Within r2SCAN meta-GGA, a neutral sulfur-on-tin antisite in SnSrS₂F [P4/nmm] (40-atom simulation cell) is found to have a mean density of states in a window of roughly ±0.4 eV centred on E_F of 0.210 states/eV per atom.

Within HSE06 hybrid DFT, In₃S₄ [I4₁/amd] is found to have a mean density of states in a window of roughly ±0.4 eV centred on E_F of 0.303 states/eV per atom.

A neutral Nb vacancy in SrNbO3 [R-3c] (40-atom cell) was studied in r2SCAN+rVV10 (remark: doubtful), where its mean density of states in a window of roughly ±0.4 eV centred on E_F equals 0.134 states/eV per atom.

The neutral indium vacancy in In₂Cu₉Ti [C2/m] (36-atom simulation cell) was studied in r2SCAN meta-GGA, where its mean density of states in a window of roughly ±0.4 eV centred on E_F equals 0.501 states/eV per atom.

Within HSE06 hybrid DFT, Sn substituting for Sb (6-fold site) in InSb-IV [Cmcm] (1 in 12) (remark: doubtful) is found to have a mean density of states in a window of roughly ±0.4 eV centred on E_F of 0.301 states/eV per atom.

GaPdY₂ [Fm3̄m] was studied in SG4, where its mean density of states in a window of roughly ±0.4 eV centred on E_F equals 0.666 states/eV per atom.

Within r2SCAN meta-GGA, Ta₂CSb₂ [R3̄m] is found to have a mean density of states in a window of roughly ±0.4 eV centred on E_F of 0.429 states/eV per atom.

Within HSE12s, Pt₃IrBa₂Ge₄ [P4̄m2] is found to have a mean density of states in a window of roughly ±0.4 eV centred on E_F of 0.449 states/eV per atom.

Ga substituting for Pt in Sr2PtPd3 [R-3m] (1 in 4) was studied in HSE06 hybrid DFT, where its mean density of states in a window of roughly ±0.4 eV centred on E_F equals 0.341 states/eV per atom.

Within DFT (PBEsol), Cu₃YSr₂O₆ [P4/mmm] is found to have a mean density of states in a window of roughly ±0.4 eV centred on E_F of 0.268 states/eV per atom, a G_VRH of 46.05 GPa, an isotropic Young's modulus in the Voigt–Reuss–Hill (VRH) scheme of 122.4 GPa, a single-crystal elastic constant C11 of 252.4 GPa, a single-crystal elastic constant C12 of 104.4 GPa and a single-crystal elastic constant C13 of 53.46 GPa.

MgYRh [P31m] was studied in DFT-LDA, where its mean density of states in a window of roughly ±0.4 eV centred on E_F equals 0.549 states/eV per atom.

Substitutional germanium on the indium site in In₂Ag₃Au₈ [Cmmm] (1/4 substitution) was studied in HSE06 hybrid DFT, where its mean density of states in a window of roughly ±0.4 eV centred on E_F equals 0.263 states/eV per atom.

The neutral yttrium vacancy in SnGaY₂Ge [P2₁/m] (30-atom simulation cell) was studied in HSE06 hybrid DFT, where its mean density of states in a window of roughly ±0.4 eV centred on E_F equals 0.446 states/eV per atom.

Within r2SCAN meta-GGA, the neutral germanium vacancy (site 10 of 13) in SnGe₁₃C₂ [Cm] (48-atom simulation cell) is found to have a mean density of states in a window of roughly ±0.4 eV centred on E_F of 0.149 states/eV per atom.

Ru₃TaB [Pm3̄m] was studied in DFT (PBEsol), where its mean density of states in a window of roughly ±0.4 eV centred on E_F equals 0.304 states/eV per atom.

A neutral Ta vacancy (next to 7 Ru and 5 Si) in TaRuSi [P21/m] (36-atom cell) was studied in HSE06 hybrid DFT, where its mean density of states in a window of roughly ±0.4 eV centred on E_F equals 0.462 states/eV per atom.

Within r2SCAN meta-GGA, substitutional tin on the aluminum site (next to 4 N) in Al₅N₄As [Cm] (1/15 substitution) is found to have a mean density of states in a window of roughly ±0.4 eV centred on E_F of 0.074 states/eV per atom.

Cu₂NiCo [P6̄m2] was studied in r2SCAN+rVV10, where its mean density of states in a window of roughly ±0.4 eV centred on E_F equals 0.760 states/eV per atom, its DOS spin polarization near E_F equals -50.30 % and its largest on-site spin moment equals 1.938 Bohr magnetons.

Within r2SCAN+rVV10+SOC, CoRu₅NbTa [P4/mmm] is found to have a mean density of states in a window of roughly ±0.4 eV centred on E_F of 1.050 states/eV per atom.

Within DFT (PBEsol), SnCu₂Te₃ [Cm] is found to have a mean density of states in a window of roughly ±0.4 eV centred on E_F of 0.239 states/eV per atom.

Within DFT (PBEsol), ZnCu₅O₈ [F4̄3m] is found to have a mean density of states in a window of roughly ±0.4 eV centred on E_F of 0.689 states/eV per atom, a DOS spin polarization near E_F of 27.86 % and a largest on-site spin moment of 0.677 Bohr magnetons.

Within r2SCAN meta-GGA, Rh₄Sr₂GeSb₃ [P4̄m2] is found to have a mean density of states in a window of roughly ±0.4 eV centred on E_F of 0.599 states/eV per atom.

A neutral germanium-on-vanadium antisite (13-fold site) in V₆Ge₂P [P31m] (27-atom simulation cell) was studied in r2SCAN meta-GGA, where its mean density of states in a window of roughly ±0.4 eV centred on E_F equals 0.786 states/eV per atom.

Within DFT (PBEsol), Pd₇Ir [Fm3̄m] is found to have a mean density of states in a window of roughly ±0.4 eV centred on E_F of 1.617 states/eV per atom.

Within SOGGA11, substitutional platinum on the copper site (site 1 of 3) in Cu₃NiLa₂Si₄ [P4̄m2] (1/9 substitution) is found to have a mean density of states in a window of roughly ±0.4 eV centred on E_F of 0.398 states/eV per atom.

Substitutional niobium on the titanium site in Fe₃TiC [Pm3̄m] (1/8 substitution) was studied in HSE06 hybrid DFT, where its mean density of states in a window of roughly ±0.4 eV centred on E_F equals 0.238 states/eV per atom.

Within HSE06+D3(BJ), Fe2SSe [P4mm] is found to have a mean density of states in a window of roughly ±0.4 eV centred on E_F of 0.284 states/eV per atom.

When MnGe (P213) is measured, the ordered moment is 1.83 μB (B20 cubic, for Mn, 10 K, neutron powder diffraction). B20-type MnGe was studied in HSE06 hybrid DFT, where its mean density of states in a window of roughly ±0.4 eV centred on E_F equals 0.393 states/eV per atom, its DOS spin polarization near E_F equals -19.94 % and its largest on-site spin moment equals 3.117 Bohr magnetons.

Substitutional arsenic on the niobium site in NbO [Pm3̄m] (1/12 substitution) was studied in DFT (PBEsol), where its mean density of states in a window of roughly ±0.4 eV centred on E_F equals 0.318 states/eV per atom.

Within optB88-vdW, substitutional calcium on the strontium site in Ga₄CuIr₃Sr₂ [P4̄m2] (dopant: Ca, 10%) is found to have a mean density of states in a window of roughly ±0.4 eV centred on E_F of 0.454 states/eV per atom.

Within DFT (PBEsol), Ni₅PtPdCo₂ [Cm] is found to have a mean density of states in a window of roughly ±0.4 eV centred on E_F of 1.288 states/eV per atom, a DOS spin polarization near E_F of -63.71 %, a G_VRH of 103.1 GPa, an isotropic Young's modulus in the Voigt–Reuss–Hill (VRH) scheme of 269.1 GPa, a frequency of the highest optical mode at Γ in the computed cell of 267.5 cm⁻¹ and a largest on-site spin moment of 1.858 Bohr magnetons.

Within r2SCAN+SOC, neutral nitrogen at an interstitial site in Cu₄Ta₅Ge₄ [P1̄] (26-atom simulation cell) is found to have a mean density of states in a window of roughly ±0.4 eV centred on E_F of 0.307 states/eV per atom.